{"formula": "La₂NiGa₆ intermetallic", "sg": "Fm3̄m, #225", "case": "(1 1 1) surface, 15.3 Å film", "xc": "DFT (r2SCAN)", "near-Fermi-level density of states (DOS, window half-width ≈ 0.2 eV) [states/eV per atom]": 0.367}
{"formula": "Ba₈Ca intermetallic", "sg": "I4/mmm, #139", "case": "(1 1 0) surface, 9.0 Å film", "xc": "DFT (PBEsol)", "near-Fermi-level density of states (DOS, window half-width ≈ 0.2 eV) [states/eV per atom]": 1.755}
{"formula": "Ni₄ZnO₅ (nickel zinc oxide)", "sg": "Immm, #71", "case": "(0 0 1) surface, 14.6 Å film", "xc": "DFT (PBEsol)", "remark": "not the ground state; doubtful: the cells may be in different spin or electronic states, so their differences needn't come from the stated change", "electron work function [eV]": 4.59}
{"formula": "V₃Cr₃Ge₂ (vanadium chromium germanide)", "sg": "R32, #155", "case": "(101̄0) surface, 9.4 Å film", "xc": "DFT (PBEsol)", "calculated E_gap [eV]": 0.00}
{"formula": "Mg2TiGa", "sg": "P4/mmm", "xc": "hybrid DFT (HSE06)", "near-Fermi-level density of states (DOS, window half-width ≈ 0.4 eV) [states/eV per atom]": 0.431}
{"formula": "VGeSb", "case": "(100) film, about 7 Å thick (on the ordered crystal's own axes), with Nb for the outermost V", "xc": "DFT (PBEsol)", "avg. NN distance rNN [Å]": 2.658, "vertical distance between the top and bottom atoms [Å]": 5.596, "substituent–host nearest-neighbor distance in the film [Å]": 2.591}
{"formula": "Hf2CN4", "sg": "P-3m1", "xc": "WC", "calculated largest gap near EF [eV]": 2.370, "calculated highest occupied to lowest unoccupied eigenvalue gap [eV]": 2.370}
{"formula": "ordered In₀.₈Ga₀.₂Te₀.₈Se₀.₂", "sg": "Imm2, #44", "xc": "DFT (PBEsol)", "ΔEf [eV/atom]": -0.29}
{"formula": "SnHg3Se4", "sg": "I-42m", "case": "In substituting for Hg (site 2 of 2), 1 in 12", "xc": "DFT (r2SCAN)", "cell parameter a [Å]": 6.185, "c-axis length [Å]": 13.02, "mean distance between the dopant and its 4 nearest neighbours [Å]": 2.611, "relative change in mean atomic volume [%]": -1.371}
{"formula": "Zr₃RuZn₂ intermetallic", "sg": "P3̄m1, #164", "case": "(101̄0) surface, 8.0 Å film", "xc": "r²SCAN+SOC", "electron work function [eV]": 3.79}
{"formula": "BaDy₂NiO₅ (barium dysprosium nickel oxide)", "sg": "Immm, #71", "xc": "DFT (PBEsol)", "average volume per atom [A^3/atom]": 13.2, "experimental value": "volume 13.75 Å³/atom (diffraction)"}
{"formula": "BaSrSnO₄ (barium strontium tin oxide)", "sg": "Cmcm, #63", "case": "lanthanum on the strontium site (LaSr), 1 in 6", "xc": "DFT (r2SCAN)", "calculated largest gap near EF [eV]": 3.158, "calculated highest occupied to lowest unoccupied eigenvalue gap [eV]": 0.000}
{"formula": "Ti4Rh3Co", "sg": "P4/mmm", "case": "Hf substituting for Ti (13-fold site), 1 in 16", "xc": "MACE-MPA-0 (machine-learned potential)", "ΔE_sub [eV]": 0.07}
{"formula": "Ga₇P₃As₄", "sg": "Imm2, #44", "case": "neutral arsenic vacancy (VAs) (site 2 of 4), 28-atom cell, from the pure elements", "xc": "r²SCAN+SOC", "remark": "doubtful: it includes the strain energy of another functional's geometry", "E_form [eV]": 3.44}
{"formula": "high-pressure delta-vanadium pentoxide", "case": "hafnium on the vanadium site (Hf(V)), 25% Hf", "xc": "DFT (r2SCAN)", "cell parameter a [Å]": 12.58, "cell parameter along the b axis [Å]": 4.732, "c-axis length [Å]": 5.462, "mean distance between the dopant and its 3 nearest neighbours [Å]": 2.041, "relative change in mean atomic volume [%]": 11.34}
{"formula": "Ti₃N (titanium nitride)", "sg": "R3̄c, #167", "xc": "DFT (r2SCAN)", "ΔEf [eV/atom]": -1.08}
{"formula": "TaRuCo2", "sg": "I4/mmm", "case": "neutral Ru vacancy, 32-atom cell, from the pure elements", "xc": "BEEF-vdW", "remark": "doubtful: it includes the strain energy of another functional's geometry", "E_form [eV]": 1.86}
{"formula": "Pd₆SnTe₂ (palladium tin telluride)", "sg": "I4mm, #107", "case": "(1 0 0) surface, 4.0 Å film", "xc": "HSE12s", "remark": "doubtful: the k-mesh, or the interpolation on it, may be too coarse", "electron work function [eV]": 4.89}
{"formula": "Ti₂Ni intermetallic", "sg": "I4/mmm, #139", "xc": "DFT (r2SCAN)", "near-Fermi-level density of states (DOS, window half-width ≈ 0.2 eV) [states/eV per atom]": 0.703, "Fermi velocity averaged over the Fermi surface [10⁵ m/s]": 3.726}
{"formula": "Ga₇P₃As₃Sb", "sg": "Cm, #8", "case": "neutral gallium vacancy (VGa) (site 6 of 7), 42-atom cell, from the pure elements", "xc": "PET-OMat-S+D3(BJ) (machine-learned potential)", "E_form [eV]": 3.15}
{"formula": "Zr₃Se₂ (zirconium selenide)", "sg": "I4/mmm, #139", "case": "(1 0 0) surface, 7.3 Å film", "xc": "TASK", "electron work function [eV]": 3.01}
{"formula": "TlSbO₃", "sg": "R3̄, #148", "xc": "DFT (r2SCAN)", "cell parameter a [Å]": 5.331, "c-axis length [Å]": 22.29, "experimental value": "a = 5.315, c = 21.514 Å (powder, X-ray diffraction)"}
{"formula": "CaScBi2", "sg": "R-3m", "xc": "hybrid DFT (HSE06)", "near-Fermi-level density of states (DOS, window half-width ≈ 0.4 eV) [states/eV per atom]": 0.444}
{"formula": "Mn2FePt2Ni7", "sg": "Cmmm", "xc": "DFT (r2SCAN)", "near-Fermi-level density of states (DOS, window half-width ≈ 0.4 eV) [states/eV per atom]": 0.523, "degree of spin polarisation around EF [%]": -31.25, "maximum site-projected spin moment [Bohr magnetons]": 3.778}